Calculated properties

| Crystal | Space group | System | Method | Remark | Calculated band gap [eV] | experiment |
|---|---|---|---|---|---|---|
| tetragonal Au8Cr | No. 139 | - | DFT-HSE06 | - | 0.00 | - |
| tetragonal CuPS3 | No. 136 | - | DFT-r2SCAN | - | 1.41 | band gap 2.2 eV (298 K, UV-vis diffuse reflectance) |
| chalcopyrite ZnSiP2 | - | uniaxial strain ε = -1% along [110] | HSE12s | - | 2.04 | ZnSiP2 (chalcopyrite, I-42d): band gap 2.1 eV (earlier experiments on single crystals) |
| monoclinic Rb3Cs3Cl2Br4 | No. 5 | - | vdW-DF2 | - | 3.85 | - |
| rhombohedral Ga2O3 | No. 160 | (0001) in-plane biaxial strain of -0.5% | BEEF-vdW | - | 1.80 | unstrained Ga2O3 (C2/m): band gap 4.9 eV (bulk) |
| monoclinic AlCuAg2 | No. 10 | - | DFT-HSE06 | - | 0.00 | - |
| hexagonal RhCaAs | No. 187 | - | DFT (LDA) | - | 0.00 | - |
| rhombohedral WS2 | - | uniaxial strain ε = -1.2% along [1-100] | r2SCAN+D3(BJ) | - | 1.17 | unstrained WS2 (3R, R3m): optical gap 2.07 eV |
| CdRh2In | Fm-3m | - | DFT-HSE06 | - | 0.00 | - |
| CsCdCl3 | P63/mmc | on the lattice of FrCdCl3 | DD-r2SCANH | - | 7.06 | CsCdCl3 (hexagonal perovskite, P63/mmc): optical gap 5.13 eV (nanostructure, diffuse reflectance UV-vis) |
| lithium niobite (NbLiO2) | - | (11-20) in-plane biaxial strain of +0.8% | r2SCANh | - | 2.30 | - |
| monoclinic WVGe4 | No. 12 | - | HISS | - | 0.00 | - |
| BaN2 | I4/mmm | - | r2SCAN+rVV10 | - | 0.00 | - |
| Al3GaN2AsSb | Pmm2 | - | DFT-HSE06 | - | 0.00 | - |
| rhombohedral Zr2SrBaO6 | No. 146 | - | DD-RSH-CAM | - | 7.56 | - |
| rhombohedral ZrLa2SrO6 | No. 146 | - | DD-RSH-CAM | - | 7.00 | - |
| BeHg3S4 | P-43m | - | DFT-HSE06 | - | 1.20 | - |
| monoclinic Ga2Mg2CaN4 | No. 8 | lattice fixed to that of CaMg2Al2N4 | HSEsol | - | 3.06 | - |
| ZnGaAlSe3Te | P1 | - | r2SCAN0 | - | 3.50 | - |
| CsAgCdO2 | C2/m | on the lattice of CsNaCdO2 | r2SCAN+rVV10 | - | 0.47 | - |
| hexagonal GaAg2Ti | No. 194 | - | DFT-HSE06 | - | 0.00 | - |
| cubic PtTiSi | No. 216 | (001) in-plane biaxial strain of -0.5% | DD-RSH-CAM | - | 1.48 | - |
| tetragonal LiNaRb2Se2 | No. 115 | lattice fixed to that of Cs2NaLiSe2 | DFT-HSE06 | - | 2.91 | - |
| 3R-MoTe2 | No. 160 | - | DFT-HSE06 | - | 1.25 | MoTe2 (phase not stated): band gap 1.0 eV (layer-type structure) |
| monoclinic MnBaSO | No. 11 | (010) plane strained biaxially by +2%, remaining dimensions unchanged | AK13 | - | 3.18 | - |
| tetragonal GeNi3Si2 | No. 99 | - | DFT (LDA) | - | 0.00 | - |
| orthorhombic CdGePAs | No. 24 | - | DFT (LDA) | doubtful: the gap is so narrow that the bands may be crossed or inverted | 0.05 | - |
| orthorhombic ordered In0.25Al0.75P | No. 25 | - | HISS | - | 2.45 | - |
| tetragonal Mn2B | No. 140 | under 8 GPa | HSE12s | - | 0.00 | Mn2B (phase not stated) at ambient pressure: band gap 0 eV (a metal, no gap) |
| RbKCaH4 | I4mm | - | r2SCAN+D3(BJ) | - | 3.84 | - |
| tetragonal ScYSe2 | No. 123 | - | DFT-HSE06 | - | 0.00 | - |
| monoclinic ZnCa2O2I2 | No. 12 | - | DFT-r2SCAN | - | 3.67 | - |